We ran DFT (LDA) on tetragonal Zn3S2Te (I-4m2, tetragonal) (biaxially strained by -4.5% in the (001) plane) and found that its volume per atom is 20 Å³/atom. When tetragonal Zr2PbSiO8 (I-4m2, tetragonal) is calculated with DFT-r2SCAN, the computed minimum direct band gap is 2.623 eV. We ran DFT-PBE on MoWO6 (P4mm) (+3% uniaxial strain along [100], other dimensions held) and found that its strain energy is 11.93 meV atom⁻¹ and its uniaxial stress (tension positive) is 8.767 GPa. We ran DFT-PBEsol on β-Ge3N4 and found that its volume per atom is 12 Å³/atom. We ran DFT-r2SCAN on Co4Al3Si (R3) and found that its density of states within about 0.2 eV of the Fermi energy is 0.672 states/eV per atom, its spin polarization P close to the Fermi level is -38.91 % and its highest spin moment of any atom is 0.782 Bohr magnetons. We ran DFT-PBEsol on cubic Rb2SiF6 ([001] axis strained uniaxially by -0.5%) and found that its strain energy is 0.184 meV atom⁻¹ and its uniaxial stress (tension positive) is -0.103 GPa. We ran DFT-PBEsol on TiV2NbO8 (Pm) and found that its density of states within about 0.4 eV of the Fermi energy is 0.321 states/eV per atom, its spin polarization P close to the Fermi level is 46.19 % and its highest spin moment of any atom is 0.924 Bohr magnetons. We ran optB88-vdW on rock-salt ZrN (Fm-3m) and found that its volume per atom is 12 Å³/atom. In experiments on it, the volume is 11.99 Å³/atom (diffraction). We ran DFT (LDA) on trigonal Sn3S4Se2 (P3m1, trigonal) (biaxially strained by +3.6% in the (0001) plane) (remark: doubtful: it includes the strain energy of another functional's geometry) and found that its strain energy is 32.30 meV atom⁻¹. We ran DFT (LDA) on trigonal Mn2Sb2Te5 (P-3m1, trigonal) (in the ferromagnetic phase) and found that its magnetic moment is 1.1 μB per atom. When trigonal B3NP2 (P3m1, trigonal) is calculated with PET-OMAD-S (machine-learned potential) (remark: without LO-TO splitting), the highest phonon wavenumber at q = 0 (without LO–TO splitting) is 978 1/cm. We ran AM05 on monoclinic B4As3Sb (Cm, monoclinic) (-3% biaxial strain in (001), no Poisson relaxation) and found that its computed electronic band gap is 0.7 eV. We ran PET-OMAD-S (machine-learned potential) on orthorhombic ordered Hf0.5Ti0.5N (Pmmn, orthorhombic) (biaxially strained by +0.75% in the (001) plane) and found that its volume per atom is 11 Å³/atom. When rhombohedral ordered AlTe0.5Se0.5 (R3m, rhombohedral) is calculated with DFT-r2SCAN (remark: doubtful: it includes the strain energy of another functional's geometry), the ΔEf is -0.6 eV atom⁻¹. When hexagonal Gd2Zr3Ir3 (P63/mcm, hexagonal) is calculated with PBE+U, the highest spin moment of any atom is 6.960 Bohr magnetons. When Ge2SbBiSe5 (P3m1) is calculated with HSE06@PBE, the computed minimum direct band gap is 0.513 eV. When monoclinic WP2 ([001] axis strained uniaxially by +3%) is calculated with r2SCAN+rVV10, the density of states within about 0.2 eV of the Fermi energy is 0.200 states/eV per atom. When orthorhombic MgCdZn2O4 (Pmm2, orthorhombic) (biaxially strained by -3% in the (100) plane) is calculated with DFT (LDA), the computed electronic band gap is 0.8 eV. We ran DFT-PBE on hexagonal CaPd5 (P6/mmm, hexagonal) (biaxially strained by +1.6% in the (0001) plane) and found that its density of states within about 0.2 eV of the Fermi energy is 0.951 states/eV per atom, its strain energy is 5.337 meV atom⁻¹ and its average in-plane stress (tensile positive) is 2.784 GPa. When cubic ordered Mo3Ga0.5Al0.5 (Pm-3, cubic) is calculated with DFT (LDA), the density of states within about 0.2 eV of the Fermi energy is 0.441 states/eV per atom. We ran bond-order (force field) on Cd2SeTe (R3m) and found that its C44 is 18.49 GPa. We ran rev-vdW-DF2 on Mo3ReS8 (Pmm2) (+1% uniaxial strain along [001]) and found that its density of states within about 0.4 eV of the Fermi energy is 0.236 states/eV per atom. When Si5C3Ge2 (I-4m2) (-1.5% biaxial strain in the (001) plane) is calculated with SevenNet-0 (machine-learned potential) (remark: doubtful: it relaxed to a cell whose proportions differ from the given one's by over 8%), the strain energy is 2.983 meV atom⁻¹ and the average in-plane stress (tensile positive) is -2.225 GPa. When trigonal In2Ga5AlN8 (P3m1, trigonal) (biaxially strained by +0.8% in the (0001) plane) is calculated with DFT-PBE, the volume per atom is 13 Å³/atom.